* Br2I2Ti (Cmmm, No. 65): r2SCAN+D3(BJ) mean atomic volume 32.3 A^3/atom
* cupric oxide (CuO) (P4_2/mmc, No. 131): MACE-MPA-0 (machine-learned potential) K_0 132 GPa
* ordered W0.5Mo0.5AsBr (P3m1, No. 156): rev-vdW-DF2 formation energy -0.19 eV atom⁻¹
* CoInMn2 (F-43m, No. 216): GGA-PBEsol (remark: not the ground state; doubtful: two programs disagree under PBEsol) optical extinction coefficient at a wavelength of 589 nm 3.324
* 2H-silver: EAM (force field) elastic modulus C44 22.19 GPa, isotropic Poisson ratio (VRH) 0.369, polycrystalline longitudinal sound velocity 3.733 km/s, v_t (polycrystal) 1.700 km/s, θ_D from the mean sound velocity 221.0 K [experimental value: Ag (Fm-3m): longitudinal speed of sound = 3.636 km/s (298 K), transverse speed of sound = 1610 m/s (298 K); Ag (fcc, Fm-3m): Poisson's ratio = 0.367, Debye temperature = 225 K]
* CuSnU (P6_3/mmc, No. 194): GGA-PBEsol mean atomic volume 19.1 A^3/atom
* ordered AlSb0.5As0.5 (P-6m2, No. 187), 3/3 superlattice: LDA (remark: doubtful: it includes the strain energy of another functional's geometry) formation energy -0.12 eV atom⁻¹
* ordered Hg0.5Cd0.5S0.5Te0.5 (R3m, No. 160): r2SCAN+D3(BJ) (remark: doubtful: it includes the strain energy of another functional's geometry) formation energy -0.36 eV atom⁻¹
* Co2Ta (Fd-3m, No. 227): r²SCAN (remark: doubtful) mean atomic volume 12.8 A^3/atom [experimental value: volume = 12.59 Å³/atom (diffraction)]
* Hg3ZnS2Te2 (P3m1): HSE06 calculated bandgap 0.15 eV
* NbSeS (P3m1), 2 + 2 superlattice: r²SCAN density of states within about 0.4 eV of the Fermi energy 0.530 states/eV per atom
* WC2 (R-3m): HISS mean atomic volume 8.3 A^3/atom
* AsLi2PS2Se2 (Pm, No. 6), 1/1 superlattice: GGA-PBEsol theoretical density 3.714 g/cm³, average nearest-neighbor distance 2.343 Å, lattice parameter a 3.775 Å, lattice constant b 3.662 Å, lattice parameter c 11.07 Å, lattice parameter β (conventional cell) 93.43 degrees
* IrNiP2Ta2 (Pmn2_1, No. 31), 2/2 superlattice: LDA calculated bandgap 0.00 eV
* δ-tungsten mononitride: GGA-PBEsol density of states within about 0.4 eV of the Fermi energy 0.505 states/eV per atom
* MgCdSe2 (I-42d): MGGAC directional harmonic mean hole mass ⟨1/m_h*⟩⁻¹ 0.524 m0
* Cd4Mg2S4SeTe (Cm, No. 8): HSE06 CBM effective mass 0.19 m0
* BaHMgSb (P4/nmm, No. 129): SOGGA CBM effective mass 0.42 m0
* HfMoO8Ta2 (P2/m, No. 10), 2/2 superlattice: r2SCAN+D3(BJ) formation energy -2.70 eV atom⁻¹
* Mo3NbTa2 (C2/m, No. 12): r²SCAN density of states within about 0.4 eV of the Fermi energy 0.693 states/eV per atom
* GaHf4Sn (P4/mcc, No. 124), 1/1 superlattice: PET-MAD-S 1.6 (machine-learned potential) mean atomic volume 20.9 A^3/atom
* ordered Li2Si0.5Ge0.5Te3 (Pmm2, No. 25), 1/1 superlattice: HSE06 formation energy -0.61 eV atom⁻¹
* ordered Cs0.5Rb0.5ZnSb0.5P0.5 (P3m1, No. 156), 1/1 superlattice: PET-OMat-S (machine-learned potential) K_0 27 GPa
* Co3GaSc4 (P4/mmm, No. 123): SOGGA11 net magnetic moment μ 0.10 μ_B/atom
* In2Ni (I4/mcm, No. 140): r²SCAN calculated bandgap 0.00 eV
* Mo3Ta (Fm-3m, No. 225): GGA-PBEsol mean atomic volume 15.8 A^3/atom
* ordered Hg0.5Cd0.5S0.5Te0.25Se0.25 (R3m, No. 160), 1/1 superlattice: PBEsol+D3(BJ) (remark: doubtful: it includes the strain energy of another functional's geometry) formation energy -0.32 eV atom⁻¹
* ordered Zn0.5Cd0.5S (P4/nmm, No. 129), 2/2 superlattice: r²SCAN mean atomic volume 18.4 A^3/atom
* CoPtRhW (Ama2, No. 40), 1/1 superlattice: r²SCAN net magnetic moment μ 0.36 μ_B/atom
* AlFe6NSc (P4mm, No. 99), 1/1 superlattice: GGA-PBEsol density of states within about 0.4 eV of the Fermi energy 0.890 states/eV per atom, spin polarization near E_F -38.43 %, largest atomic spin magnetic moment 2.231 μ_B
* Zr8Rh2CuAg (Pmmm), 1 + 1 superlattice: WC density of states within about 0.4 eV of the Fermi energy 0.688 states/eV per atom
* SiGeO4 (P2221), 4 + 4 superlattice: GGA-PBEsol directional harmonic mean hole mass ⟨1/m_h*⟩⁻¹ 5.302 m0